Task: estimate the hybrid DFT (HSE06) result for O4 Sb1 Sc1 (space group #141) (on the lattice of ScPO4).
Answer: computed min. direct gap 4.322 eV

Q: What does DFT (LDA) give for Hg1 Se6 Zn5 (space group #6) (-1% biaxial strain in the (001) plane)?
A: The hole eff. mass (directional harmonic avg.) is 0.168 mₑ, the ΔE vs. the undeformed cell is 1.848 meV atom⁻¹ and the average in-plane stress (σxx + σyy)/2 (tensile > 0) is -1.307 GPa.

Q: What does MACE-MPA-0 (machine-learned potential) give for Pb4 Si3 Sn3 (space group #8) (remark: without LO-TO splitting)?
A: The highest Γ-point phonon frequency is 374 cm-1.

Q: What does DFT (PBEsol) give for calcium titanium oxide (CaTiO3) (space group #160) (remark: doubtful)?
A: The electron effective mass is 0.91 mₑ.

Q: What does DFT (LDA) give for Ba1 Hf1 O6 Sr1 Zr1 (space group #10) (at 2 GPa)?
A: The electron effective mass is 0.49 mₑ.

Task: estimate the PET-MAD-S 1.6 (machine-learned potential) result for C2 Ge5 Si1 (space group #160) (-2% biaxial strain in the (0001) plane).
Answer: ΔE vs. the undeformed cell 4.601 meV atom⁻¹ and average in-plane stress (σxx + σyy)/2 (tensile > 0) -4.303 GPa

Task: estimate the PBE+D3(BJ) result for S3 Se5 Sn4 (space group #8) (+2% biaxial strain in the (100) plane, other dimensions held).
Answer: ΔE vs. the undeformed cell 8.095 meV atom⁻¹ and average in-plane stress (σxx + σyy)/2 (tensile > 0) 2.531 GPa

Q: What does DFT (r2SCAN) give for α-nickel monosulfide (space group #194)?
A: The E_f is -0.37 eV atom⁻¹.
As measured, it has a formation enthalpy of -0.481 eV/atom (NiAs type, 298 K).

Q: What does DFT (PBEsol) give for Cu1 Ni1 (space group #164)?
A: The computed electronic band gap is 0.00 eV.

Q: What does HSE03 give for WZ indium(III) phosphide?
A: The computed electronic band gap is 1.11 eV.
Measurements on InP (P63mc) find a band gap of 1.42 eV (nanostructure, 300 K, photoluminescence).

Q: What does DFT (PBEsol) give for K3Sb (space group P63/mmc) (+1% biaxial strain in the (0001) plane) (remark: without LO-TO splitting)?
A: The highest Γ-point phonon frequency is 132 cm-1.

Q: What does PBE+D3(BJ) give for Bi1 Nb1 Se4 (space group #187)?
A: The E_f is -0.35 eV atom⁻¹.

Task: estimate the r²SCAN+rVV10 result for HfS2 (space group P-3m1) (on the lattice of HfSe2).
Answer: lowest optical-branch frequency at the BZ center (negative for an imaginary mode) 142.2 cm-1

Task: estimate the DFT (PBE) result for Fe12 P7 Tm2 (space group #174).
Answer: lattice parameter a 8.921 angstrom and c-axis length 3.627 angstrom

Task: estimate the PBE0@PBE result for BeLu2P2S (space group P-6m2).
Answer: computed min. direct gap 2.940 eV

Task: estimate the DFT (LDA) result for aluminium antimonide (AlSb) (space group #216).
Answer: computed electronic band gap 1.13 eV
Experiment gives it a band gap of 1.62 eV (cubic, 298 K).

Task: estimate the DFT (PBEsol) result for cubic perovskite calcium tin oxide (space group #221).
Answer: mass per unit volume 5.259 g cm⁻³, average nearest-neighbor distance ⟨dNN⟩ 2.180 angstrom, lattice parameter a 4.027 angstrom and mean Ca-site bond distance (CN = 12) 2.847 angstrom
In the lab, it shows a = 3.8 Å (diffraction). In the lab, CaSnO3 (perovskite type, Pnma) shows a density of 5.572 g/cm³ (X-ray cell volume).

Task: estimate the DFT (PBEsol) result for F1 Mg1 N1 Zn1 (space group #187) (-1% biaxial strain in the (0001) plane).
Answer: strain component in the direction normal to (0001) 0.539 %

Task: estimate the SCAN result for cupric iodide (CuI2) (space group #123).
Answer: average Fermi velocity 6.532 10⁵ m/s

Task: estimate the DFT (PBEsol) result for Bi2 Sn1 Sr1 (space group #139) (+1.6% uniaxial strain along [110]).
Answer: mean transverse normal strain -0.583 %

Task: estimate the LAK result for C1 N2 Ti2 V1 (space group #12).
Answer: average DOS within approximately ±0.4 eV of the Fermi level 0.404 states/eV per atom

Q: What does DFT (r2SCAN) give for KCaZrTaO6 (space group F-43m) (at 2 GPa)?
A: The V/N is 13.2 Å³/atom.

Task: estimate the DFT (PBEsol) result for T1-phase sodium niobium oxide (-1.5% biaxial strain in the (001) plane).
Answer: lattice parameter a 7.605 angstrom, lattice parameter b 7.689 angstrom, c-axis length 7.869 angstrom, mass per unit volume 4.732 g cm⁻³, average nearest-neighbor distance ⟨dNN⟩ 2.057 angstrom and shortest Nb–X distance (X in the first shell) 1.964 angstrom
Experiment gives unstrained NaNbO3 (lueshite, Pbcm) a density of 4.44 g/cm³.

Q: What does DFT (r2SCAN) give for Ag1 Hf1 Mg1 Tl1 (space group #216)?
A: The N(EF) is 0.334 states/eV per atom and the average Fermi velocity is 5.643 10⁵ m/s.

Q: What does optB88-vdW give for Ir1 Nb1 O8 Ru2 (space group #44)?
A: The average DOS within approximately ±0.4 eV of the Fermi level is 0.481 states/eV per atom.

Task: estimate the DFT (PBEsol) result for Ga1 S4 V1 (space group #65) (at 12 GPa).
Answer: average DOS within approximately ±0.2 eV of the Fermi level 0.390 states/eV per atom

Q: What does vdW-DF give for Fe1 Li2 O3 (space group #12) (+1% biaxial strain in the (001) plane)?
A: The total magnetic moment per atom is 0.33 μB per atom.

Task: estimate the DFT (PBE) result for a nanosheet of Bi2 Ge1 S1 Te3.
Answer: computed electronic band gap 0.37 eV

Q: What does DFT (PBEsol) give for Cu1 O1 Tl1 (space group #63)?
A: The V/N is 17.7 Å³/atom.

Q: What does MACE-MPA-0 (machine-learned potential) give for ZrWSi4 (space group F222)?
A: The E_f is -0.34 eV atom⁻¹.

Task: estimate the DFT (PBEsol) result for Al2 La3 O9 Sc1 (space group #65) (remark: doubtful).
Answer: hole eff. mass (directional harmonic avg.) 0.972 mₑ

Task: estimate the DFT (PBE) result for Te4 Ti1 W1 (space group #187) (remark: doubtful: it includes the strain energy of another functional's geometry).
Answer: E_f -0.37 eV atom⁻¹